First-principles data

Within r2SCAN+D3(BJ)-ATM, substitutional bismuth on the titanium site (BiTi) in n = 2 Ruddlesden–Popper Ti2Sr3O7 (site fraction 1/8) (remark: doubtful: the moment doesn't fit the electron count, so bands are partly filled on this k-mesh) is found to have a calculated max. energy gap near E_F of 1.449 eV and a calculated electronic gap between occupied and empty levels of 0.000 eV. Experiment gives undoped Ti2Sr3O7 (I4/mmm) an optical gap of 3.22 eV (taken as an indirect gap, at an unstated temperature, by photocurrent spectroscopy). CaLaAgSe3 (Cmcm) was studied in DD-RSH-CAM, where its calculated max. energy gap near E_F equals 2.564 eV and its calculated electronic gap between occupied and empty levels equals 2.564 eV. Within DD-r2SCANH, Hf substituting for Ti in Zr2TiGeO8 (C222) (1 in 4) is found to have a calculated max. energy gap near E_F of 5.345 eV and a calculated electronic gap between occupied and empty levels of 5.345 eV. Sn substituting for Si (6-fold site) in Fe3Al2Si3 (P-1) (1 in 12) was studied in DD-PBE0, where its calculated max. energy gap near E_F equals 0.400 eV and its calculated electronic gap between occupied and empty levels equals 0.400 eV. In experiments on undoped Fe3Al2Si3 (P-1), the band gap is 0.18 eV (polycrystal, Arrhenius plot of resistivity). Within DFT-PBEsol, a neutral tellurium vacancy (VTe) (site 3 of 5) in Cd4Mg2SeTe5 (Pmm2) (24-atom simulation cell) is found to have a calculated max. energy gap near E_F of 0.955 eV and a calculated electronic gap between occupied and empty levels of 0.955 eV. Within DD-r2SCANH, SnIn2ZnO6 (R3) is found to have a calculated max. energy gap near E_F of 3.919 eV and a calculated electronic gap between occupied and empty levels of 3.919 eV. Within DFT-PBEsol, a neutral lithium-on-germanium antisite (LiGe) in wurtz-stannite CdLi2GeS4 (32-atom simulation cell) (remark: doubtful) is found to have a calculated max. energy gap near E_F of 0.645 eV. In experiments on undoped CdLi2GeS4 (Pmn21), the band gap is 3.15 eV. Within LC-ωPBE, Al3CrZn2O8 (R-3m) is found to have a calculated max. energy gap near E_F of 10.92 eV, a calculated electronic gap between occupied and empty levels of 10.92 eV and a largest atomic spin magnetic moment of 2.590 μ_B. Within hybrid DFT (HSE06), substitutional titanium on the arsenic site (TiAs) (6-fold site) in As2Se3 (C2/m) (with 8.33% titanium) is found to have a calculated max. energy gap near E_F of 0.818 eV. As measured, undoped As2Se3 (amorphous) has an optical gap of 1.75 eV (approximate). Within hybrid DFT (HSE06), InSc2Y3N6 (P-3m1) is found to have a calculated max. energy gap near E_F of 1.420 eV and a calculated electronic gap between occupied and empty levels of 1.420 eV. Within MS1, SbAsTe3 (Pnma) is found to have a calculated max. energy gap near E_F of 0.477 eV and a calculated electronic gap between occupied and empty levels of 0.477 eV. Substitutional titanium on the yttrium site (TiY) (site 2 of 2) in ZrY2CaO6 (R3) (site fraction 1/8) was studied in HSE12s (remark: doubtful), where its calculated max. energy gap near E_F equals 3.588 eV.